{"compound": "Ti₂Au₂AlIn", "space_group": "P4̄m2", "method": "DFT (PBEsol)", "C33 [GPa]": 176.0, "C44 [GPa]": 64.03, "Poisson's ratio (Voigt–Reuss–Hill average)": 0.315, "polycrystalline longitudinal sound velocity [km/s]": 4.642, "transverse elastic wave velocity in the polycrystal [km/s]": 2.412, "Debye temperature (elastic) [K]": 299.5}
{"compound": "CoTiCl6", "space_group": "R-3", "method": "DFT (PBEsol)", "remark": "doubtful: two programs disagree under PBEsol", "Im(ñ) at 589 nm": 0.896}
{"compound": "Zr₂Ir₃CuSi₄", "space_group": "P4̄m2", "system": "(001) biaxial strain, ε = +3%", "method": "optPBE-vdW", "remark": "doubtful", "E(ε) − E(0) [meV per atom]": 9.204}
{"compound": "CoPt₇", "space_group": "Fm3̄m", "system": "(001)-layered antiferromagnetic order", "method": "DFT (r2SCAN)", "remark": "doubtful", "net spin moment [Bohr magnetons per atom]": 0.00}
{"compound": "ordered As₂S₀.₅Se₂.₅", "space_group": "C2/m", "method": "DFT (r2SCAN)", "mean bond length between the As site and its 6 nearest neighbours [Å]": 2.738}
{"compound": "molybdenum(VI) oxide-II", "space_group": "P2₁/m", "system": "-1.5% biaxial strain parallel to (001), zero out-of-plane strain", "method": "r²SCAN+rVV10", "average distance from each atom to its closest neighbor [Å]": 1.756, "distance from molybdenum to the closest atom in its first coordination shell [Å]": 1.674, "longest Mo bond length in the first coordination shell [Å]": 1.921}
{"compound": "CaRuFeP2", "space_group": "I-4m2", "method": "MS-B86bl", "near-Fermi-level density of states (DOS, window half-width ≈ 0.2 eV) [states/eV per atom]": 0.349}
{"compound": "Sr₆AgIn", "space_group": "I4/mmm", "system": "+1.5% [110] uniaxial strain", "method": "DFT (r2SCAN)", "average volume per atom [Å^3/atom]": 43.9}
{"compound": "Cr2MoCu12", "space_group": "I4/m", "method": "DFT (PBEsol)", "enthalpy of formation [eV per atom]": 0.22}
{"compound": "Hf₅Ga₃", "space_group": "P6₃/mcm", "method": "optB86b-vdW", "average volume per atom [Å^3/atom]": 19.3, "experiment": "volume 19.48 Å³/atom (diffraction)"}
{"compound": "IrCo₆Ni₅", "space_group": "Cmmm", "system": "+3% [001] uniaxial strain", "method": "DFT (r2SCAN)", "net spin moment [Bohr magnetons per atom]": 1.31}
{"compound": "Hf₃SSe₅", "space_group": "P31m", "method": "vdW-DF2", "harmonic mean of the directional hole effective masses [m0]": 0.695, "G_VRH [GPa]": 17.98, "VRH-averaged elastic modulus E [GPa]": 44.70, "C11 [GPa]": 105.4, "C12 [GPa]": 21.37}
{"compound": "PdF2-type NiF2", "space_group": "Pa-3", "method": "DFT (r2SCAN)", "enthalpy of formation [eV per atom]": -2.22, "experiment": "NiF2 (P42/mnm): formation enthalpy -651.5 kJ/mol (298 K)"}
{"compound": "HoPo", "space_group": "I4/mmm", "method": "PBEsol+SOC", "calculated bandgap energy [eV]": 0.00}
{"compound": "LaNiO6Cl", "space_group": "P312", "method": "PBEsol+DMFT", "remark": "not the ground state", "calculated bandgap energy [eV]": 3.06}
{"compound": "Ta₄Co₃", "space_group": "P6/mmm", "method": "HSEsol", "near-Fermi-level density of states (DOS, window half-width ≈ 0.2 eV) [states/eV per atom]": 0.493}
{"compound": "Nb₆MgPd₃", "space_group": "Amm2", "method": "r²SCAN+SOC", "average volume per atom [Å^3/atom]": 17.1}
{"compound": "Tl3VO4", "space_group": "Imm2", "method": "r²SCANh", "calculated bandgap energy [eV]": 3.27}
{"compound": "K₂NbVS₄", "space_group": "P6̄m2", "method": "SevenNet-0 (machine-learned potential)", "bulk modulus [GPa]": 57}
{"compound": "RuPt", "space_group": "Pmma", "method": "PET-OMat-S (machine-learned potential)", "enthalpy of formation [eV per atom]": 0.10}
{"compound": "BAl₄As₄Sb", "space_group": "I4̄m2", "method": "DFT (PBEsol)", "remark": "doubtful: the gap is so narrow that the bands may be inverted", "harmonic mean of the directional hole effective masses [m0]": 0.353}
{"compound": "C₄H₁₂Cl₂PtS₂", "space_group": "P2₁/c", "system": "0.5 GPa", "method": "rVV10", "electron effective mass m* [m0]": 1.20}
{"compound": "Ta₂Pd₄Hg₃", "space_group": "C2/m", "system": "in the unit cell of Ta₂Pd₄Au₃", "method": "DFT (PBEsol)", "average distance from each atom to its closest neighbor [Å]": 2.743, "mean bond length between the Hg site and its 12 nearest neighbours [Å]": 2.821}
{"compound": "Sr2SH2", "space_group": "P-3m1", "method": "vdW-DF-cx", "electron effective mass m* [m0]": 0.56}